| compound | space group | case | theory | remark | result | experimental value |
|---|---|---|---|---|---|---|
| Li2CsKS2 | P4mm, No. 99 | - | DFT-r2SCAN | - | lattice thermal conductivity at 300 K, averaged over x, y and z 2.164 W/m·K; 300 K lattice thermal conductivity (LTC) transverse to the c axis 2.760 W/m·K; κL,c(300 K) 0.972 W/m·K; directionally averaged lattice thermal conductivity at 300 K without isotope scattering 2.175 W/m·K | - |
| CdRb2F2Cl2 | I4/mmm, No. 139 | - | WC | - | cell volume per atom 23.5 Å³ per atom | - |
| Pb3SnSe3Te | R3m | - | r2SCAN+rVV10 | - | cell volume per atom 29.6 Å³ per atom | - |
| Mg2ZrAu4Ge | P4/mmm | - | DFT-PBEsol | - | cell volume per atom 18.0 Å³ per atom | - |
| ZnCN2 | I-4m2, No. 119 | - | DFT-r2SCAN | - | cell volume per atom 13.0 Å³ per atom | ZnCN2 (I-42d): volume 13.16 Å³/atom (293 K, diffraction) |
| Zn4Mg2S3Se3 | P2/m, No. 10 | - | SevenNet-0 (machine-learned potential) | without LO-TO splitting | highest Γ-point phonon frequency 279 cm^-1 | - |
| InB3N2As2 | P3m1, No. 156 | - | DFT-r2SCAN | without LO-TO splitting | highest Γ-point phonon frequency 948 cm^-1 | - |
| Al2Cr | P6/mmm, No. 191 | - | DFT-r2SCAN | - | ρ_calc 4.342 g cm⁻³; mean nearest-neighbour distance 2.499 Å; unit-cell parameter a 4.270 Å; lattice parameter c 2.567 Å; ⟨d⟩ from the Al site to its 3 NNs 2.465 Å | - |
| Al3InP3As | Amm2, No. 38 | external pressure of 0.5 GPa | DD-RSH-CAM | - | calculated Eg^dir 1.820 eV | - |
| TaBiBa2O6 | R-3, No. 148 | -1% biaxial strain parallel to (10-10) | DFT-r2SCAN | without LO-TO splitting | highest Γ-point phonon frequency 780 cm^-1 | - |
| Pd2AuAgSr2Si4 | C222, No. 21 | - | SevenNet-l3i5 (machine-learned potential) | - | Hill-averaged shear modulus GH 30.61 GPa; modulus of elasticity (Hill average) 82.24 GPa; Poisson's ratio (Voigt–Reuss–Hill average) 0.343; polycrystalline longitudinal elastic wave velocity vl 4.326 km s⁻¹; speed of sound (shear waves, polycrystal) 2.113 km s⁻¹; Debye temperature from elastic constants 262.5 K | - |
| Al2GaIn3N6 | P3m1, No. 156 | - | DD-r2SCANH | - | calculated bandgap energy 1.97 eV | - |
| AlNi2Mg | P6_3/mmc, No. 194 | - | HSEsol | - | cell volume per atom 13.5 Å³ per atom | - |
| AlIn2N3 | P3m1, No. 156 | -3% biaxial strain parallel to (0001) | DFT-HSE06 | - | calculated Eg^dir 1.285 eV | - |
| PdSnTe4 | C2/m | - | rVV10 | - | calculated bandgap energy 0.00 eV | - |
| Zn4VTi | P4/mmm, No. 123 | - | DFT-HSE06 | - | incompressibility 112 GPa | - |
| AlLiGe | F-43m, No. 216 | fixed LiAlSi cell | DFT-r2SCAN | - | mean nearest-neighbour distance 2.559 Å; ⟨d⟩ from the Ge site to its 8 NNs 2.559 Å | - |
| InY2Mg | Fm-3m, No. 225 | - | DFT-HSE06 | doubtful: it includes the strain energy of another functional's geometry | heat of formation -0.44 eV atom⁻¹ | - |
| Sn2HfSiO8 | Cmm2, No. 35 | - | DD-PBE0 | - | calculated bandgap energy 4.36 eV | - |
| Ga2In2PSb3 | P3m1, No. 156 | - | DFT-PBEsol | without LO-TO splitting | highest Γ-point phonon frequency 303 cm^-1 | - |
| ZnHgMg2Te2Se2 | Pmm2, No. 25 | - | RS-DDH | - | calculated bandgap energy 1.90 eV | - |
| cubic ZrCaF6 | - | (001) plane strained biaxially by +2.4%, remaining dimensions unchanged | DFT-r2SCAN | - | lowest Γ-point phonon frequency excluding acoustic modes (imaginary reported as negative) 56.87 cm^-1; average high-frequency dielectric constant 1.870; zero-frequency electronic refractive index (directional average) 1.367; optical birefringence (extraordinary minus ordinary) 0.000 | - |
| GaCr2B | P6_3/mmc, No. 194 | - | DFT-r2SCAN | without LO-TO splitting | highest Γ-point phonon frequency 710 cm^-1 | - |
| CdTa2C | P6_3/mmc, No. 194 | - | DFT-r2SCAN | - | ρ_calc 13.05 g cm⁻³; mean nearest-neighbour distance 2.388 Å; unit-cell parameter a 3.125 Å; lattice parameter c 14.63 Å; ⟨d⟩ from the Ta site to its 3 NNs 2.168 Å | - |